First-principles data

With WC, we obtain for La2PtGa [P4/mmm] a volume of 24.7 Å³ per atom.

Calculations on quartz (SiO2) [P3221] (under uniaxial strain of +1.5% in the [0001] direction) with HSE06+BSE yield a binding energy of the lowest direct exciton of 1.159 eV and a refractive index at 589 nm with excitons of 1.597. Experimentally, unstrained SiO2 (quartz, P3121) has a refractive index of 1.544 (at 589 nm, birefringent). Experimentally, unstrained SiO2 (α-quartz, P3121) has an exciton binding energy of 0.6 eV (single crystal, approximate, absorption edge minus first exciton peak).

With DFT (r2SCAN), we obtain for ordered Ba0.5Ca0.5N2 [C2] (biaxially strained by -1% in the (001) plane) (remark: without LO-TO splitting) a top optical phonon of 1611 cm⁻¹.

Calculations on Ti4ZnC2Sb [P-6m2] with hybrid DFT (HSE06) yield a computed band gap of 0.00 eV.

With DFT (PBEsol), we obtain for Pt2AuZn [Pmm2] a computed band gap of 0.00 eV.

With DFT (PBEsol), we obtain for CsAlSi [P63/mmc] an energy of formation of 0.00 eV per atom.

With DFT (PBEsol), we obtain for MoCu3 [Pmmm] an energy of formation of 0.23 eV per atom.

With r2SCAN+rVV10, we obtain for Ru3PtAl4 [Pmmm] (on the lattice of Ru3NiAl4) a density of states within about 0.2 eV of the Fermi level of 0.476 states/eV per atom.

With PET-OMat-S (machine-learned potential), we obtain for Zr3Au2In [P4/mmm] a lowest optical phonon at the zone centre (negative if imaginary) of 56.29 cm⁻¹.

Calculations on KRbRuO2Cl4 [I-4m2] with DFT (PBEsol) (remark: doubtful: two programs disagree under PBEsol) yield a lowest optical phonon at the zone centre (negative if imaginary) of -117.8 cm⁻¹.

Calculations on Ta4Ni7Ir [C2/m] with MACE-MPA-0 (machine-learned potential) yield an energy of formation of -0.27 eV per atom.

Calculations on CaGaH5 [P21] with hybrid DFT (HSE06) yield a computed band gap of 3.32 eV.

With DFT (LDA), we obtain for Cd3Ga2 [P-3m1] a lowest optical phonon at the zone centre (negative if imaginary) of 59.41 cm⁻¹.

Calculations on hcp Cu with TM yield a volume of 11.3 Å³ per atom. In the lab, Cu (Fm-3m) shows a volume of 11.49 Å³/atom (180 K, diffraction).

Calculations on Ga3AlSbP3 [Pm] with DFT (r2SCAN) yield a density of 4.202 g/cm³, a mean distance to the nearest neighbour of 2.395 Å, a lattice constant a of 6.538 Å, a lattice constant b of 3.965 Å, a lattice constant c of 6.873 Å and a β of the conventional cell of 90.01 °.

With DFT (r2SCAN), we obtain for scheelite-type ScVO4 [I41/a] (biaxially strained by -0.75% in the (001) plane) a volume of 10.3 Å³ per atom. In experiments on unstrained ScVO4 (I41/amd), the volume is 11.79 Å³/atom (296 K, diffraction).

With MACE-MPA-0 (machine-learned potential), we obtain for CaAu2AgZn2 [P-3m1] (biaxially strained by -3% in the (0001) plane) a volume of 19.5 Å³ per atom.

Calculations on Nb4N3 [R-3m] with DFT (PBEsol) yield a volume of 11.8 Å³ per atom.

With HSE12s, we obtain for FeRhCoSi [F-43m] (under uniaxial strain of +2% in the [001] direction) a net moment of 1.50 μB per atom.

With DFT (PBEsol), we obtain for Zr3Ga [P63/mmc] a lowest optical phonon at the zone centre (negative if imaginary) of 78.21 cm⁻¹.

Calculations on MoSbBi [I4/mmm] (biaxially strained by +1% in the (001) plane) with r2SCAN+D3(BJ) yield a volume of 25.3 Å³ per atom.

With DFT (r2SCAN), we obtain for BeZn3S4 [P-4m2] a lowest optical phonon at the zone centre (negative if imaginary) of 82.81 cm⁻¹, a mean electronic relative permittivity of 5.314, a long-wavelength refractive index (mean over directions) of 2.305 and a birefringence (extraordinary less ordinary index) of 0.017.

Calculations on W4ZnGeC2 [P-6m2] with DFT (PBEsol) yield a lowest optical phonon at the zone centre (negative if imaginary) of 58.69 cm⁻¹, a resistivity from phonons at 300 K (in the basal plane) of 23.27 μΩ cm, a resistivity from phonons at 300 K (along c) of 189.1 μΩ cm, an electron-phonon coupling constant λ of 0.703 and an electrons' mean free path at 300 K of 3.708 nm.

With DFT (LDA), we obtain for Ti3Mo2Ge3C8 [P3m1] (fixed Ti3Mo2Si3C8 cell) a density of states within about 0.4 eV of the Fermi level of 0.318 states/eV per atom.